Calculated properties

1. 1T-PdSe2 (P-3m1), -1.2% uniaxial strain along [0001]: DFT-LDA average volume per atom 18.6 Å3/atom [lab value: unstrained PdSe2 (Pbca): volume 21.20 Å³/atom (diffraction)]
2. SrAsH (R3m), biaxial ε_∥ = -0.75%, (0001) plane: HSE06 hybrid DFT computed E_g (direct) 2.395 eV, m_h* (harmonic average over directions) 0.272 m_e, median optical transition energy E_med 5.315 eV, E_strained − E_unstrained 0.658 meV/atom, mean in-plane stress σ_∥ (positive = tensile) -0.566 GPa